DFT results

dilithium metasilicate (Cmc2<sub>1</sub>, orthorhombic), (100) biaxial strain, ε = -2.4% / PBE / mean high-frequency relative permittivity: 2.734 / direction-averaged n(0): 1.653 [experimental value: unstrained Li2SiO3 (Cmc21): refractive index 1.604 (greatest principal value)]
nitratine (nitrate of soda), shear strain of +2.25% between the [0001] and [11-20] directions / HSE06@PBE / computed band gap: 5.21 eV
Ag<sub>2</sub>PdP<sub>2</sub>O<sub>7</sub> (C2/c, monoclinic), (010) biaxial strain, ε = -1% / PET-OMat-S (machine-learned potential) / cell volume per atom: 14.5 Å^3/atom [experimental value: unstrained Ag2PdP2O7 (C2/c): volume 13.71 Å³/atom (293 K, diffraction)]
In<sub>2</sub>GaAs<sub>3</sub> (P3m1, trigonal), in the unit cell of In<sub>2</sub>GaSb<sub>3</sub> / HSE06 / computed band gap: 0.00 eV
ZnCdIn<sub>4</sub>Se<sub>8</sub> (C2, monoclinic) / PET-OMat-S+D3(BJ) (machine-learned potential) / formation enthalpy: -0.55 eV per atom
SnWO5 (Pmm2) / revPBE (remark: doubtful: it includes the strain energy of another functional's geometry) / formation enthalpy: -1.60 eV per atom
ordered Hf<sub>0.8</sub>Zr<sub>0.2</sub>Se<sub>2</sub>, 2D form, strained +2.4% along both in-plane axes / PBEsol / CBM depth below vacuum: 5.03 eV
indium(II) selenide, 2D form / PBE+D3(BJ) / CBM depth below vacuum: 4.33 eV
AlLuO<sub>3</sub> (P3m1, trigonal) / PBE / formation enthalpy: -3.12 eV per atom
rhombohedral BiFeO3 (R3c), +3% uniaxial strain along [0001], other dimensions held / LDA+U (remark: not the ground state) / maximum spin magnetic moment on a single atom: 4.115 μ_B [experimental value: unstrained BiFeO3 (R3c): ordered moment 3.8 μB (for Fe, approximate)]
In<sub>2</sub>GeSiO<sub>7</sub> (Cm, monoclinic), (010) biaxial strain, ε = +1.2% / SevenNet-l3i5 (machine-learned potential) / strain energy: 2.154 meV per atom / mean in-plane normal stress in the tension-positive convention: 2.250 GPa
GaSbP<sub>2</sub> (P-4m2, tetragonal) / PBE+D3(BJ) / cell volume per atom: 24.4 Å^3/atom